Calculated properties

CsBaI3 (cesium barium iodide) [Cmcm]; an estimate of Eu²⁺'s light (r²SCAN+U ΔSCF and a learned potential's force constants); estimated Eu²⁺ Stokes shift 0.16 eV; est. emission FWHM (Eu²⁺, 300 K) 153 meV
B3Cu2I2N3 [P321]; r²SCAN+rVV10; V/N 17.1 Å^3/atom
Sr6Mg7H26 (strontium magnesium hydride) [C2/m]; an estimate of Eu²⁺'s light (r²SCAN+U ΔSCF and a learned potential's force constants); estimated Eu²⁺ Stokes shift 0.78 eV; est. emission FWHM (Eu²⁺, 300 K) 415 meV
Be-doped (10^19.1 cm⁻³) GaP alloyed with 10% GaAs and grown at 1000 °C with an anion share of 0.45; HSE (33% exact exchange) defect energies in mass action (remark: in holes, at the solubility limit); log10 of the doping limit per cubic centimeter 19.48
intermetallic Dy5Pd2Al [I4/mcm]; DFT-r2SCAN; heat of formation -0.61 eV/atom
intermetallic Y4Co2Ni2Sn [Immm]; DFT-r2SCAN; heat of formation -0.35 eV/atom
−2.5%-strained InSb with one Tl atom knocked off its site; PBEsol with the dimer method; activation energy E_a for return to the lattice site 0.995 eV
GaSbO4 [P21/c]; DFT-HSE06; computed E_g 3.16 eV
α-germanium telluride; DFT-HSE06; computed E_g 0.75 eV; vs experiment: optical gap 0.8 eV (crystalline, approximate absorption edge, probably Burstein-shifted above the true gap)
MoSe2, doped with 10^20.3 cm⁻³ Nb, grown at 950 °C with anion share 0.7; VASP (PBEsol with hybrid band edges) (remark: an upper limit); log10 of the compensating charge density in cm⁻³ 12
AsCo2P2Rh4(001) surface [I4mm]; RPBE; E_ads(N) from RPBE -0.22 eV; E_ads(O) from RPBE 0.75 eV; ΔE_N* − ΔE_O* (RPBE) -0.97 eV
intermetallic Ru2AuAl3(100) surface [Cmmm]; DFT-r2SCAN (remark: on the RuAl side of (100), nearest to Ru); r2SCAN energy of H2 fragments coadsorbed on neighboring sites -1.20 eV